According to PBEsol, Ga2ScInO6 [R3, No. 146] (-2% biaxial strain in the (0001) plane) has a lattice parameter along the a axis of 5.082 angstrom, a lattice parameter c of 14.27 angstrom, a ρ_calc of 6.167 g/cm^3, a mean nearest-neighbor separation of 1.957 angstrom, a min. Ga–1NN distance of 1.927 angstrom and a maximum first-shell bond length around gallium of 2.048 angstrom.
According to PBE, ordered Cs0.5Li0.5PbCl3 [P4/mmm, No. 123] (at 3 GPa) has a lattice parameter along the a axis of 5.438 angstrom, a lattice parameter c of 11.05 angstrom, a ρ_calc of 3.897 g/cm^3 and a mean nearest-neighbor separation of 2.930 angstrom.
At the r2SCAN+D3(BJ) level, ordered MoSe1.25S0.75 [Cm, No. 8] (+1% uniaxial strain along [010]) shows a lattice parameter along the a axis of 11.23 angstrom, a b lattice parameter of 6.571 angstrom, a lattice parameter c of 7.425 angstrom, a ρ_calc of 6.159 g/cm^3, a mean nearest-neighbor separation of 2.451 angstrom and a min. Mo–1NN distance of 2.397 angstrom.
According to r2SCAN+rVV10, boron arsenide [P6_3/mmc, No. 194] (-1% biaxial strain in the (0001) plane) has a lattice parameter along the a axis of 3.334 angstrom, a lattice parameter c of 7.508 angstrom, a ρ_calc of 3.939 g/cm^3, a mean nearest-neighbor separation of 1.925 angstrom, a min. B–1NN distance of 1.925 angstrom and a maximum first-shell bond length around boron of 1.925 angstrom. When unstrained BAs (F-43m) is measured, the density is 5.22 g/cm³.
At the PBE level, FeB-type titanium monoboride shows a lattice parameter along the a axis of 6.115 angstrom, a b lattice parameter of 3.053 angstrom, a lattice parameter c of 4.567 angstrom, a ρ_calc of 4.572 g/cm^3, a mean nearest-neighbor separation of 2.083 angstrom and a min. B–1NN distance of 1.811 angstrom. Experiment gives it a = 6.14, c = 4.57 Å (polycrystal, Debye-Scherrer X-ray powder diffraction, on the paper's own axes) and a density of 4.5 g/cm³.
At the PBEsol level, La2MgSnO6 [P4/mmm, No. 123] shows a lattice parameter along the a axis of 3.971 angstrom, a lattice parameter c of 8.015 angstrom, a ρ_calc of 6.790 g/cm^3 and a mean nearest-neighbor separation of 2.119 angstrom.
At the PBEsol level, Cd3Hg3SeTe5 [Cm, No. 8] (-1% uniaxial strain along [100]) shows a lattice parameter along the a axis of 23.38 angstrom, a b lattice parameter of 4.593 angstrom, a lattice parameter c of 7.871 angstrom, a ρ_calc of 6.869 g/cm^3, a mean nearest-neighbor separation of 2.757 angstrom and a min. Cd–1NN distance of 2.789 angstrom.
According to PBE+U, Li2V4O9 [C2/c] has a lattice parameter along the a axis of 8.906 angstrom, a b lattice parameter of 4.965 angstrom, a lattice parameter c of 13.88 angstrom and a β (conventional cell) of 90.80 deg.
According to PBE, germanium [Ia-3, No. 206] has a lattice parameter along the a axis of 7.062 angstrom, a ρ_calc of 5.479 g/cm^3 and a mean nearest-neighbor separation of 2.476 angstrom. Experimentally, it has a = 6.932 Å and a density of 5846 kg/m³ (δ, cubic, metastable, decompressed from high pressure).
According to PBEsol, ZnNi2O4 spinel has a lattice parameter along the a axis of 8.159 angstrom, a ρ_calc of 6.036 g/cm^3, a mean nearest-neighbor separation of 1.939 angstrom, a min. Zn–1NN distance of 1.958 angstrom and a maximum first-shell bond length around zinc of 1.958 angstrom.
According to PBE, ordered PbS0.2Te0.8 [I4/mmm, No. 139] (at 1.5 GPa) has a lattice parameter along the a axis of 4.530 angstrom, a lattice parameter c of 31.89 angstrom, a ρ_calc of 8.011 g/cm^3, a mean nearest-neighbor separation of 3.124 angstrom, a min. S–1NN distance of 2.952 angstrom and a maximum first-shell bond length around sulfur of 3.203 angstrom.
At the PBEsol level, Fe7CoNi6 [P4/mmm] (+1.2% uniaxial strain along [001]) shows a lattice parameter along the a axis of 2.452 angstrom, a lattice parameter c of 25.03 angstrom, a ρ_calc of 8.848 g/cm^3, a mean nearest-neighbor separation of 2.452 angstrom, a min. Co–1NN distance of 2.452 angstrom and a maximum first-shell bond length around cobalt of 2.486 angstrom.